Simulation summary

HfScB4 (P6/mmm), (1+1) SL / DFT (PBEsol) / phonon-induced electrical resistivity parallel to the basal plane at 300 K 6.574 μΩ·cm / electron-phonon coupling strength λ 0.245 / mean free path of electrons at 300 K 18.70 nm
LiH4WNS4 (I-4) / GW (G₀W₀@r²SCAN) / theoretical lowest direct band-gap energy E_dir 3.789 eV
zinc telluride (P63mc), under 4 GPa / hybrid DFT (HSE06) / theoretical lowest direct band-gap energy E_dir 2.553 eV; vs measured: ZnTe (F-43m) at ambient pressure: band gap = 2.26 eV
zinc cyanamide (R-3m) / OFR2 / theoretical lowest direct band-gap energy E_dir 3.211 eV
LiPbCl3 (Pm) / DFT (r2SCAN) / ρ 3.669 g/cm3 / average distance from each atom to its closest neighbor 2.462 Å / unit-cell parameter a 5.495 Å / b 4.306 Å / c lattice constant 6.284 Å / lattice parameter β (conventional cell) 102.7 °
NaLi2BiBr6 (R-3) / DFT (LDA) / average volume per atom 26.6 Å3/atom
KRbSr2Bi2 (P4mm) / DFT (r2SCAN) / Γ-point frequency of the computational cell's topmost phonon branch 146.3 cm^-1 / formation energy referenced to the P4/nmm phases of RbSrBi and KSrBi 1.213 meV/atom
LaTi5Al4 (P4/mmm) / hybrid DFT (HSE06) / theoretical bandgap energy 0.00 eV
Li2ScTlS2Se2 (P1) / PET-OMat-S (machine-learned potential) / isotropic shear modulus μ (Hill approximation) 10.12 GPa / E_Hill 27.37 GPa / Γ-point frequency of the computational cell's topmost phonon branch 336.4 cm^-1 / formation energy referenced to the Cc phases of LiTlSSe and LiScSSe 8.152 meV/atom / Poisson's ratio (Voigt–Reuss–Hill average) 0.352 / longitudinal sound velocity v_l (polycrystalline) 3.360 km s⁻¹
In3AlSbAs3 (Amm2) / r²SCAN+rVV10 / average volume per atom 28.3 Å3/atom
strontium stannate (Imma), +2.25% shear, axes [010] and [100] / rigid-ion Morse (force field) / strain energy per atom 1.770 meV/atom / τ 1.909 GPa
Mg3In (P63/mmc) / r²SCAN+SOC / density of states N(E) averaged over approximately E_F ± 0.2 eV 0.408 states/eV per atom